wurtzite cadmium(II) telluride, (10-10) facet, 8.1 Å slab by DFT (LDA) -> theoretical band gap 1.36 eV; vs experiment: CdTe (wurtzite, P63mc): band gap 1.53 eV (nanostructure, micro-photoluminescence)
NbHf<sub>2</sub>N<sub>3</sub> [Cmcm], (001) facet, 8.9 Å slab by DFT-PBEsol -> work function 2.49 eV
Si<sub>3</sub>AsP<sub>2</sub>, freestanding sheet by DFT (LDA) (remark: doubtful) -> electron affinity 4.13 eV
Si2CGe [R3m], B substituting for C (site 2 of 2), 1 in 8 by DFT (LDA) -> density of states within about 0.4 eV of the Fermi level 0.175 states/eV per atom
Mg6SeSTe4 [Cm] by DFT-PBEsol -> volume 23.4 Å³/atom
VHfO<sub>4</sub> [I-4m2] by DFT-PBE (remark: doubtful) -> density of states within about 0.4 eV of the Fermi level 0.435 states/eV per atom, spin polarisation near the Fermi level 96.76 %
SiS<sub>2</sub> (silicon(IV) sulfide) [P2<sub>1</sub>/c], freestanding sheet, 2-layer slab by PBE+D3 -> electron affinity 3.10 eV
YB<sub>6</sub> (yttrium hexaboride) [Pm-3m] by DFT (LDA) -> density of states within about 0.4 eV of the Fermi level 0.118 states/eV per atom
MoHfGaAlO<sub>8</sub> [Cm] by GW (G0W0 from PBE) -> theoretical band gap 3.51 eV
Sn2Ge2AsS2Cl [Pm] by DFT (LDA) -> energy of mixing from Sn4AsS2Cl and Ge4AsS2Cl in the Pm structure 4.143 meV/atom
CuCoAs<sub>4</sub> [P-1], (110) facet, 11.6 Å slab by DFT-PBE -> theoretical band gap 0.00 eV
4H-germanium, (0001) facet, film thickness: 6.7 Å, termination: H by DFT (LDA) -> electron affinity 3.24 eV
beta-TaNO, (001) facet, 10.3 Å slab by PET-OMat-S (machine-learned potential) -> surface energy 1.71 J/m2
rock-salt InN [Fm-3m] by DFT-PBE -> bulk modulus 161 GPa; vs experiment: bulk modulus 163 GPa (rock-salt, high-pressure phase, zero-pressure value, energy-dispersive XRD)
NaNbS2 [P63/mmc], (10-10) surface, 8.9 Å film by MACE-MPA-0 (machine-learned potential) -> surface energy 0.94 J/m2
NaCl-type lithium hydride by hybrid DFT (HSE06) -> theoretical widest gap near the Fermi level 3.961 eV, theoretical gap between filled and empty levels 3.961 eV
Cd<sub>3</sub>MgO<sub>4</sub> [Pm-3m] by PBE+D4 (remark: doubtful: it includes the strain energy of another functional's geometry) -> energy of mixing from MgO and CdO in the Fm-3m structure 91.08 meV/atom
Ni<sub>2</sub>Co, (0001) thin film, ~12 Å slab cut parallel to {111} of the cubic parent structure, with Cu occupying the outermost Ni sites by DFT-PBEsol -> mean distance to the nearest neighbour 2.431 Å, height between the outermost atoms 10.10 Å, distance from a replaced site to the nearest atom of the rest of the film 2.508 Å
sudovikovite (platinum(IV) selenide), freestanding sheet, 4-layer slab by rev-vdW-DF2 -> mean distance to the nearest neighbour 2.530 Å, height between the outermost atoms 17.94 Å, mean spacing of the layers 5.108 Å
SnHfS<sub>2</sub>Se<sub>2</sub> [P2/m], freestanding sheet, layer count 1 by PBE+D3(BJ) -> energy of formation -0.86 eV/atom
SnSSe [P-3m1], Ta substituting for Sn, 25% Ta by PBE+D3(BJ) -> lattice constant a 3.662 Å, lattice constant c 11.86 Å, mean distance from the doped site to its 6 nearest neighbours 2.583 Å, change in volume per atom -3.996 %
Zn<sub>3</sub>MgF<sub>8</sub> [Immm], neutral F monovacancy (site 2 of 3), 36 atoms per supercell by r2SCAN+D4 (remark: doubtful: a missing or small moment may come from starting with too little spin, or none) -> theoretical widest gap near the Fermi level 3.557 eV, theoretical gap between filled and empty levels 0.000 eV
Sn<sub>4</sub>As<sub>3</sub>P [Pm-3m] by SevenNet-0 (machine-learned potential) -> energy of formation -0.06 eV/atom
HfBaO<sub>2</sub> [R3m] by DFT-PBE -> mean Fermi velocity 1.928 10⁵ m/s
β-NaFeO2-type magnesium silicon nitride by PET-OMAD-S (machine-learned potential) -> volume 10.7 Å³/atom
BaSnO<sub>3</sub> (barium metastannate) [Cmmm], neutral Ba monovacancy, biaxially strained by -1.2% in the (110) plane, supercell of 30 atoms, pure-element chemical potentials by MACE-MPA-0 (machine-learned potential) -> defect formation energy 8.14 eV
InSb (indium monoantimonide), (110) thin film, thickness ≈ 9 Å, As substituted for the outermost Sb by DFT-PBE -> mean distance to the nearest neighbour 2.744 Å, height between the outermost atoms 7.143 Å, distance from a replaced site to the nearest atom of the rest of the film 2.687 Å
PtGe2 [Pnnm], (001) surface, 4.4 Å film by DFT-PBE -> work function 4.73 eV
CO2 [P3221], (0001) surface, 4.6 Å film by DFT-PBEsol -> electron affinity 3.86 eV
AlInPAs [P3m1], Ge at the P position, 1 in every 9 substituted by DFT-PBEsol (remark: doubtful: it includes the strain energy of another functional's geometry) -> substitution energy 1.36 eV
MgCdSe2 [R3m] by DFT (r2SCAN) -> volume 27.5 Å³/atom
Zn<sub>2</sub>AuV [P4/mmm], (110) facet, 3.9 Å slab by DFT-PBEsol -> density of states within about 0.2 eV of the Fermi level 0.680 states/eV per atom